{"formula": "Co6 Fe1 Ni1 Pd2", "sg": "Amm2", "xc": "PET-OMat-S (machine-learned potential)", "cell volume per atom [Å^3/atom]": 11.8}
{"formula": "V5CoSi2", "sg": "P-4m2", "case": "+3.6% uniaxial strain along [110]", "xc": "MACE-MPA-0 (machine-learned potential)", "cell volume per atom [Å^3/atom]": 12.5}
{"formula": "C12H16Cl2AuN4O2", "sg": "P-1", "xc": "rVV10", "cell volume per atom [Å^3/atom]": 10.0}
{"formula": "ordered Hf₁.₅Zr₀.₅BiP", "sg": "P3m1", "xc": "AM05", "cell volume per atom [Å^3/atom]": 21.0}
{"formula": "BaMg2Si2O7", "sg": "C2/c", "case": "+1.5% biaxial strain in the (001) plane", "xc": "PET-MAD-S 1.6 (machine-learned potential)", "cell volume per atom [Å^3/atom]": 13.4, "measured": "unstrained BaMg2Si2O7 (C2/c): volume 13.19 Å³/atom (diffraction)"}
{"formula": "ordered Mg₀.₅Cd₀.₅TlF₃", "sg": "P4/mmm", "case": "at 3 GPa", "xc": "MS0", "cell volume per atom [Å^3/atom]": 15.1}
{"formula": "Bi1 Ca2 Ga1 S5", "sg": "Cmc2₁", "case": "at 6 GPa", "xc": "r²SCAN", "cell volume per atom [Å^3/atom]": 20.8}
{"formula": "Ag2 Au1 S2", "sg": "I4/mmm", "xc": "r2SCAN+D3(BJ)", "cell volume per atom [Å^3/atom]": 20.1}
{"formula": "Pd1 Ta1", "sg": "P4/mmm", "xc": "LDA", "cell volume per atom [Å^3/atom]": 15.4}
{"formula": "Ca2Fe2Pb2C", "sg": "C2/m", "case": "-3% biaxial strain in the (001) plane", "xc": "PET-OMAD-S (machine-learned potential)", "cell volume per atom [Å^3/atom]": 19.2}
{"formula": "Ta3VC4", "sg": "Pm-3m", "xc": "PET-MAD-S 1.6 (machine-learned potential)", "cell volume per atom [Å^3/atom]": 10.7}
{"formula": "Ag3P11", "sg": "Cm", "case": "at 4.5 GPa", "xc": "PBEsol", "cell volume per atom [Å^3/atom]": 18.6, "measured": "Ag3P11 (Cm) at ambient pressure: volume 20.31 Å³/atom (diffraction)"}
{"formula": "Al1 Pt8", "sg": "I4/mmm", "case": "-2% uniaxial strain along [001]", "xc": "PBEsol", "cell volume per atom [Å^3/atom]": 14.8}
{"formula": "Bi1 Lu2 N1", "sg": "P4/nmm", "xc": "r2SCAN+SOC", "cell volume per atom [Å^3/atom]": 21.7}
{"formula": "Ni1 Ta7", "sg": "I4/mmm", "case": "at 1.5 GPa", "xc": "r²SCAN", "cell volume per atom [Å^3/atom]": 17.0}
{"formula": "O12 Ru7 Si2", "sg": "C2/c", "xc": "HISS", "cell volume per atom [Å^3/atom]": 10.4}